Simulation summary

Task: estimate the PET-MAD-S 1.6 (machine-learned potential) result for La2YCd3 [P-3m1].
Answer: bulk modulus 52 GPa

Task: estimate the RPA@r²SCAN result for Al2H5F [C2].
Answer: energy of mixing from AlH3 and AlF3 in the R-3c structure 22.31 meV/atom

Task: estimate the TASK result for ordered Mg0.5Cd0.5SiP2 [I-4].
Answer: hole mass (harmonic mean over directions) 0.397 m_e

Experiment gives unstrained Ag2CdSiS4 (Pmn21) a band gap of 2.56 eV (powder, diffuse reflectance).
Q: What does DFT-r2SCAN give for wurtz-stannite Ag2CdSiS4 (+1.6% (010) biaxial strain, out-of-plane dimension fixed)?
A: The calculated band gap is 1.43 eV.